At the SevenNet-0 (machine-learned potential) level, W2MoTa (space group F-43m, no. 216) shows a softest optical mode frequency at q = 0 (negative if unstable) of 80.19 cm^-1. At the rev-vdW-DF2 level, a sheet of gallium monosulfide (ε_biax = +1.5% in plane) shows an elastic strain energy of 3.894 meV per atom and a mean in-plane stress (σ_xx + σ_yy)/2 (negative in compression) of 1.433 N/m. At the GGA-PBE level, hafnium germanate (space group P-4m2, no. 115) shows a volume per atom of 10.8 Å³/atom. In the lab, HfGeO4 (I41/a) shows a volume of 10.34 Å³/atom (diffraction). At the GGA-PBEsol level, TiHfY2O7 (space group Cm, no. 8) (-3% (010) biaxial strain, out-of-plane dimension fixed) shows a conduction-band effective mass of 4.71 m0. At the GGA-PBEsol level, Co10MoNb (space group R-3, no. 148) (remark: doubtful) shows a magnetic moment of 0.91 Bohr magnetons per atom. According to GGA-PBEsol, Ni6Pt3Fe2Mn (space group Pmm2, no. 25) (+1.2% (100) biaxial strain) has a largest Fe–ligand distance in the first coordination shell of 2.607 Å and a perpendicular strain ε_⊥ along the (100) normal of -1.408 %. At the PBE+D3(BJ) level, BiSbSeTe2 (space group Pm, no. 6) ([010], [100] shear strain component = +3%) shows a ⟨d_NN⟩ of 2.955 Å, a d_min(Te–first shell) of 2.960 Å and a largest Te–ligand distance in the first coordination shell of 3.154 Å. At the PET-OMat-S (machine-learned potential) level, a sheet of chromium phosphorus tetrasulfide (ε_biax = -0.5% in plane) shows an elastic strain energy of 0.348 meV per atom and a mean in-plane stress (σ_xx + σ_yy)/2 (negative in compression) of -0.338 N/m. At the r²SCAN level, Ti2ZrHfSi4 (space group Pm, no. 6) (remark: doubtful: it includes the strain energy of another functional's geometry) shows a formation enthalpy of -0.83 eV per atom. According to revPBE, WC-type hafnium mononitride (remark: doubtful) has an average Fermi velocity of 3.482 10⁵ m/s. At the DFT-LDA level, WAlN2 (space group Pmm2) shows a density of states within about 0.2 eV of the Fermi energy of 0.234 states/eV per atom and an average Fermi velocity of 5.356 10⁵ m/s. At the rSCAN level, Sn2GeSiO8 (space group Cmm2, no. 35) (remark: doubtful: it includes the strain energy of another functional's geometry) shows a formation enthalpy of -2.04 eV per atom.